Ni7Rh [Fm-3m, No. 225], ε_biax = -2.4% in the (001) plane by LDA -> volume 10.3 Å³ per atom
ZrSn2PtSe8 [P2/m] by PET-OMat-S+D3(BJ) (machine-learned potential) (remark: without LO-TO splitting) -> highest zone-center phonon 233 cm⁻¹
Ca2Ag2STeF2 [P4mm] by r²SCAN+rVV10 (remark: without LO-TO splitting) -> highest zone-center phonon 326 cm⁻¹
HfNAt [Pmmn, No. 59] by PET-MAD-S 1.6+D3(BJ) (machine-learned potential) -> shear modulus (Hill average) 28.48 GPa, Young's modulus (Hill average) 69.94 GPa, Poisson's ratio (Hill average) 0.228
NbSr3N3 [Cmcm, No. 63] by HSE -> formation energy -0.95 eV per atom
FeMg2H6 [Fm-3m, No. 225], [110], [001] shear strain component = +6.75% by GW (G0W0 from PBE) -> calculated smallest direct gap 2.944 eV
Sn2PbBaO6 [Amm2, No. 38], ε_biax = -0.5% in the (001) plane by r²SCAN -> electron effective mass 0.27 electron masses
Pd3Pt2Fe3 [P-4m2, No. 115] by EAM (force field) -> volume 13.4 Å³ per atom
Cu3Au-type SnPd3 by GGA-PBEsol -> bulk modulus 179 GPa
Ir3Si [I4/mcm, No. 140], ε_biax = +4.5% in the (001) plane by HSE -> calculated band gap 0.00 eV
C10H6N4O4 [Fmmm], at 1 GPa by HSE06+D3(BJ) -> lowest optical phonon at the zone centre (negative if imaginary) 89.46 cm⁻¹
SnTi3 [Cmcm, No. 63], ε_biax = -3% in the (001) plane by r²SCAN+D3(BJ) -> volume 16.7 Å³ per atom
C6H3F3 [C2/c, No. 15], under 3 GPa by r²SCAN+D3(BJ)-ATM -> volume 9.2 Å³ per atom; vs expt.: C6H3F3 (C2/c) at ambient pressure: volume 11.65 Å³/atom (233 K, diffraction)
Pt3AgCa2 [R-3m, No. 166] by GGA-PBEsol -> volume 18.8 Å³ per atom
AuRuZr4 [P4/mmm, No. 123] by PET-OMat-S (machine-learned potential) -> lowest optical phonon at the zone centre (negative if imaginary) 59.81 cm⁻¹
bilayer nickelate Ni2La3O6, (001) biaxial strain, ε∥ = +2.4%, ε⊥ = 0 by SevenNet-0 (machine-learned potential) -> energy relative to the unstrained cell 12.19 meV/atom, mean in-plane stress, positive in tension 5.660 GPa